CdV4GaC2 (P-6m2, no. 187) / HSE06 / cell volume per atom 12.3 Å³/atom
ordered Cd0.5Zn0.5Se (R3m, no. 160) / PBEsol / calculated band gap 0.60 eV [measured: Cd0.5Zn0.5Se (alloy, F-43m): band gap 2.1 eV (experimental value quoted from Adachi's 2009 compilation)]
wurtzite CdS (P63mc), +1% uniaxial strain along [0001] / PBEsol / cell volume per atom 24.8 Å³/atom [measured: unstrained CdS (P63mc): volume 25.12 Å³/atom (diffraction)]
YNaSTe (R3m, no. 160) / optPBE-vdW / cell volume per atom 28.0 Å³/atom
Na2CdCl4 (Cmmm, no. 65), keeping the Na2MgCl4 lattice / HSE06 / calculated band gap 5.41 eV
ramsdellite TiO2 / PBEsol / lowest q = 0 optical phonon frequency ν_opt (minus sign if imaginary) 50.48 cm⁻¹ / direction-averaged optical dielectric constant 6.320 / n_∞ (orientational average) 2.514 [measured: TiO2 (phase not stated): refractive index 2.7 (at 632 nm, 298 K); TiO2 (rutile, P42/mnm): electronic permittivity 7.33 (low temperature)]
cristobalite-type GeO2 (P4_12_12, no. 92), biaxially strained by +3% in the (110) plane, cell otherwise fixed / BLYP / energy relative to the unstrained structure 3.380 meV per atom / mean in-plane stress σ_∥ (positive = tensile) 1.342 GPa
MgCd3HgS5 (R3m) / r2SCAN (remark: without LO-TO splitting) / highest optical phonon frequency at Γ 368 cm⁻¹
BaSbO3 (P-1, no. 2) / SevenNet-l3i5 (machine-learned potential) / elastic Debye temperature θ_D 324.3 K
Ba2OsBiO6 (R-3, no. 148), under uniaxial strain of -1.5% in the [1-100] direction / HSE06 (remark: not the ground state; doubtful: the cells may differ in a second way, such as a distortion that only some of them made, so their differences needn't come from the stated change) / strain averaged over the two transverse directions 0.680 %
Pb3SO4I2 (Amm2, no. 38) / PBEsol / direction-averaged hole mass m_h (harmonic mean) 1.220 m_e
SrAgZn2Si2 (P-3m1, no. 164) / r2SCAN / c-axis resistivity scaling figure of merit (ρ_0λ) 15.02 10⁻¹⁶ Ω m²
PdAuIn2 (P-3m1), +3% biaxial strain in the (0001) plane / PET-OMat-S (machine-learned potential) (remark: without LO-TO splitting) / highest optical phonon frequency at Γ 180 cm⁻¹
NbMn4Mg (F-43m, no. 216) / PBEsol+DMFT / maximum PM-phase persistent d-shell moment 2.960 Bohr magnetons / instantaneous d-shell moment (maximum over sites) 3.311 Bohr magnetons
LaSeF (P6_3/mmc, no. 194) / PET-MAD-S 1.6 (machine-learned potential) / E_form -3.36 eV/atom
SnGe2C (R3m, no. 160), biaxially strained by +2% in the (0001) plane, cell otherwise fixed / r2SCAN / calculated band gap 0.00 eV